First-principles data

Crystal & Space group & System & Theory & Remark & Result & observed \\
\hline
RbLiSnCl6 & P312 & +1.6% biaxial strain in the (0001) plane, other dimensions held & r2SCAN & without LO-TO splitting & highest-frequency Γ mode without LO–TO splitting 313 cm⁻¹ & - \\
BaPtTe & #194 & - & PBEsol & - & compression modulus 65 GPa & - \\
In6WO12 & #148 & -3% isotropic strain within the (0001) plane & HSE06 & - & calculated min. direct gap 3.836 eV & - \\
Hf2AgIn & #123 & - & r2SCAN & - & calculated density 11.87 g cm⁻³; average nearest-neighbor distance ⟨dNN⟩ 3.010 Å; a 3.099 Å; c 8.440 Å; average Ag-site bond length (12 nearest neighbors) 3.020 Å & - \\
1T-VSe2 & - & +2% [0001] uniaxial strain, lateral dimensions fixed & r2SCAN+rVV10 & - & average DOS within approximately ±0.2 eV of the Fermi level 0.518 states/eV per atom; average Fermi velocity 1.779 10⁵ m/s; spin polarization around the Fermi energy 84.28 %; highest spin magnetic moment among all atomic sites 1.323 Bohr magnetons & - \\
rhombohedral BaTiO3 & R3m & at 15 GPa & rigid-ion Morse (force field) & - & volume 12 Å3/atom & BaTiO3 (R3m) at ambient pressure: volume 12.84 Å³/atom (diffraction) \\
WMoPd4 & P4/mmm & - & HISS & - & calculated band-gap energy 0.0 eV & - \\
TaRhAl & #74 & - & HSE06 & without LO-TO splitting & highest-frequency Γ mode without LO–TO splitting 512 cm⁻¹ & - \\
MgNiPd2 & #123 & - & PET-OMat-S (machine-learned potential) & - & compression modulus 129 GPa & - \\
Be3HgTe4 & P-43m & +1.5% biaxial strain in the (110) plane & PBEsol & - & lowest zone-center optical phonon frequency (negative if imaginary) 50.49 cm⁻¹ & - \\
Rb2Zn2OSeS & Cm & - & r2SCAN & - & hole effective mass mh* harmonically averaged over directions 0.753 m_0; Γ-point frequency of the computational cell's topmost phonon branch 652.3 cm⁻¹; energy relative to the composition-weighted average of Rb2Zn2OS2 and Rb2Zn2OSe2 in their C2/m forms 4.591 meV/atom & - \\
K2EuCdBiSb & I212121 & - & PBEsol & - & E_form -0.6 eV per atom & - \\